DFT results

With PBE, we obtain for L12 PdCu3 (Pm-3m) (on the lattice of AuCu3) a DOS near E_F (about ±0.2 eV) of 0.360 states/eV per atom.

Calculations on MoNTi (I-4m2) with PBEsol yield a DOS near E_F (about ±0.2 eV) of 0.549 states/eV per atom, a Voigt–Reuss–Hill shear modulus of 121.2 GPa, an E_VRH of 311.0 GPa, an elastic stiffness coefficient c11 of 508.9 GPa, an elastic stiffness coefficient c12 of 144.7 GPa and an elastic stiffness coefficient c13 of 154.3 GPa.

With LDA, we obtain for AgTa2 (P-3m1) a DOS near E_F (about ±0.2 eV) of 0.751 states/eV per atom and a mean carrier speed at the Fermi energy of 4.684 10⁵ m/s.

Calculations on CaF2-type NiSi2 (pressurized to 6 GPa) with PBEsol yield a DOS near E_F (about ±0.2 eV) of 0.290 states/eV per atom, a mean carrier speed at the Fermi energy of 6.350 10⁵ m/s, a Drude plasma energy ħω_p averaged over directions of 5.381 eV and a mean ρ_0 × λ over crystal directions of 13.28 10⁻¹⁶ Ω m². Experiment gives NiSi2 (Fm-3m) at ambient pressure a plasma energy of 4.6 eV (Drude fit to optical constants).

Calculations on rock-salt ScSb (Fm-3m) with r2SCAN yield a DOS near E_F (about ±0.2 eV) of 0.146 states/eV per atom, a Drude plasma energy ħω_p averaged over directions of 2.625 eV and a mean ρ_0 × λ over crystal directions of 50.12 10⁻¹⁶ Ω m².

Calculations on θ-NTa (P-6m2) (uniaxial [1-100] strain of +0.75%) with PBE yield a DOS near E_F (about ±0.2 eV) of 0.034 states/eV per atom, a strain energy E_s of 1.042 meV per atom and a longitudinal stress in uniaxial tension (+) or compression (−) of 4.119 GPa.

With rev-vdW-DF2, we obtain for InLi2Pd (F-43m) a DOS near E_F (about ±0.2 eV) of 0.378 states/eV per atom and a mean carrier speed at the Fermi energy of 8.750 10⁵ m/s.

With PBE+SOC, we obtain for LiPd7 (Fm-3m) a DOS near E_F (about ±0.2 eV) of 1.445 states/eV per atom.

Calculations on CdS2Sn (R3m) (at the lattice parameters of CdZnS2) with r2SCAN yield a DOS near E_F (about ±0.2 eV) of 0.395 states/eV per atom and a mean carrier speed at the Fermi energy of 4.600 10⁵ m/s.

With PBEsol, we obtain for CoRuSi2 (P4/mmm) a DOS near E_F (about ±0.2 eV) of 0.456 states/eV per atom, a mean carrier speed at the Fermi energy of 3.889 10⁵ m/s, a Voigt–Reuss–Hill shear modulus of 89.84 GPa, an E_VRH of 241.3 GPa, an elastic stiffness coefficient c11 of 392.7 GPa and an elastic stiffness coefficient c12 of 203.8 GPa.

With LDA, we obtain for beta-brass (CuZn) (Pm-3m) a DOS near E_F (about ±0.2 eV) of 0.243 states/eV per atom and a mean carrier speed at the Fermi energy of 13.00 10⁵ m/s.

With MS2, we obtain for rock-salt SbY (at the lattice parameters of LaSb) a DOS near E_F (about ±0.2 eV) of 0.113 states/eV per atom.